Simulation summary

Formula	Space group	Case	Method	Remark	Result	experiment
AgTa3	Pm-3m, #221	-	PET-OMat-S (machine-learned potential)	-	lowest optical phonon at the zone centre (negative if imaginary) 113.6 cm⁻¹	-
LiI	P63mc, #186	+2.4% biaxial (0001) strain at constant perpendicular cell length	DFT (PBE)	-	lowest optical phonon at the zone centre (negative if imaginary) 34.69 cm⁻¹; mean electronic relative permittivity 3.078; long-wavelength refractive index (mean over directions) 1.754; birefringence (extraordinary less ordinary index) 0.014	unstrained LiI (Fm-3m): refractive index 1.955 (at 589.3 nm); unstrained LiI (phase not stated): electronic permittivity 3.8 (from n squared)
Ga2In4N3As3	Cm, #8	-	PET-OMAD-S (machine-learned potential)	-	lowest optical phonon at the zone centre (negative if imaginary) 14.63 cm⁻¹	-
Sb2Te3	Pnma, #62	-	PET-OMAD-S+D3(BJ) (machine-learned potential)	-	lowest optical phonon at the zone centre (negative if imaginary) 24.97 cm⁻¹	-
HfGe2SiO8	Cmm2, #35	-	PET-OMat-S (machine-learned potential)	-	lowest optical phonon at the zone centre (negative if imaginary) 81.50 cm⁻¹	-
Ag2LiGe	Fm-3m, #225	cell parameters taken from LiAg2In	MACE-MPA-0 (machine-learned potential)	-	lowest optical phonon at the zone centre (negative if imaginary) 63.90 cm⁻¹	-
Ge5C3	Pm	-	PET-MAD-S 1.6 (machine-learned potential)	-	lowest optical phonon at the zone centre (negative if imaginary) 100.2 cm⁻¹	-
LiYOSe	P3m1, #156	-	MACE-MPA-0 (machine-learned potential)	-	lowest optical phonon at the zone centre (negative if imaginary) 74.12 cm⁻¹	-
Al3Ta	Cmmm, #65	-	EAM (force field)	doubtful: it relaxed to a cell whose proportions differ from the given one's by over 8%	lowest optical phonon at the zone centre (negative if imaginary) -56.02 cm⁻¹	-
FeCoF4	Cmmm	-0.8% uniaxial strain along [010]	DFT (PBE)	-	lowest optical phonon at the zone centre (negative if imaginary) 81.60 cm⁻¹	-
Bi5AsSe4Te5	P3m1	-	GFN1-xTB (tight binding)	-	lowest optical phonon at the zone centre (negative if imaginary) -56.36 cm⁻¹	-
Pb2CGe	P-4m2, #115	-	optB88-vdW	-	lowest optical phonon at the zone centre (negative if imaginary) 20.11 cm⁻¹	-
WSeTe	-	sheet, in-plane strain: +1%, biaxial	PET-OMat-S (machine-learned potential)	-	lowest optical phonon at the zone centre (negative if imaginary) 135.7 cm⁻¹	-
RbPbI3	Cmcm	-	DFT (PBEsol)	-	lowest optical phonon at the zone centre (negative if imaginary) 19.33 cm⁻¹; mean electronic relative permittivity 5.192; long-wavelength refractive index (mean over directions) 2.279	RbPbI3 (Pnma): electronic permittivity 4.82 (film, refractive index from interference)
Al3As2Sb	P3m1, #156	+1.5% biaxial (10-10) strain at constant perpendicular cell length	PET-OMat-S (machine-learned potential)	-	lowest optical phonon at the zone centre (negative if imaginary) 53.50 cm⁻¹	-
ordered Zr0.25Ti0.75GeSi	C2, #5	-	PET-MAD-S 1.6 (machine-learned potential)	-	lowest optical phonon at the zone centre (negative if imaginary) 97.88 cm⁻¹	-
AlLuSc2O6	R3, #146	-	SevenNet-0 (machine-learned potential)	-	lowest optical phonon at the zone centre (negative if imaginary) 154.2 cm⁻¹	-
ordered Sc0.5Al0.5N	P4/mmm, #123	(110) in-plane biaxial strain of +1.6%	r2SCAN meta-GGA	-	lowest optical phonon at the zone centre (negative if imaginary) -86.86 cm⁻¹	-
Ag2Mg	Immm, #71	-1.5% [001] uniaxial strain	EAM (force field)	doubtful: it relaxed to a cell whose proportions differ from the given one's by over 8%	lowest optical phonon at the zone centre (negative if imaginary) 79.94 cm⁻¹	-
In2NiAg	F-43m	-	DFT (PBEsol)	-	lowest optical phonon at the zone centre (negative if imaginary) 59.40 cm⁻¹	-
HgPb2S2Se	P3m1, #156	-	PET-MAD-S 1.6 (machine-learned potential)	-	lowest optical phonon at the zone centre (negative if imaginary) 41.80 cm⁻¹	-
ordered Sn0.75Si0.25O2	C2/m, #12	-	DFT (PBE)	-	lowest optical phonon at the zone centre (negative if imaginary) 115.1 cm⁻¹	-
Na6PBi	P-6m2	+0.75% biaxial strain in the (0001) plane	PET-OMAD-S (machine-learned potential)	-	lowest optical phonon at the zone centre (negative if imaginary) 54.58 cm⁻¹	-
NbW2C3	P-3m1, #164	-	SevenNet-0 (machine-learned potential)	doubtful: it relaxed to a cell whose proportions differ from the given one's by over 8%	lowest optical phonon at the zone centre (negative if imaginary) -32.48 cm⁻¹	-
Cu2Sc	I4/mmm, #139	(001) in-plane biaxial strain of -1.6%	DFT (PBE)	-	lowest optical phonon at the zone centre (negative if imaginary) 160.9 cm⁻¹	-
pyrite FeS2	Pa-3	-	r2SCAN meta-GGA	-	lowest optical phonon at the zone centre (negative if imaginary) 218.8 cm⁻¹	-
SnSrO3	Imma, #74	(001) in-plane biaxial strain of -4.5%	rigid-ion Morse (force field)	-	lowest optical phonon at the zone centre (negative if imaginary) 80.97 cm⁻¹	-
PbHgMn2	P4/mmm, #123	-	PET-OMat-S (machine-learned potential)	not the ground state	lowest optical phonon at the zone centre (negative if imaginary) 46.24 cm⁻¹	-
ordered Sn0.2Si0.8C	Imm2, #44	(001) in-plane biaxial strain of +1%	DFT (PBEsol)	-	lowest optical phonon at the zone centre (negative if imaginary) 153.5 cm⁻¹	-
HfSnZr2O6Te2	Fmm2	-	SevenNet-0 (machine-learned potential)	-	lowest optical phonon at the zone centre (negative if imaginary) 13.55 cm⁻¹	-
ordered Sn0.25Si0.75	Fmm2, #42	sheared by +5.4% between the [100] and [001] axes	PET-MAD-S 1.6 (machine-learned potential)	-	lowest optical phonon at the zone centre (negative if imaginary) 113.2 cm⁻¹	-
Ta3MnLi2O8	R3m, #160	-	MACE-MPA-0 (machine-learned potential)	-	lowest optical phonon at the zone centre (negative if imaginary) 73.76 cm⁻¹	-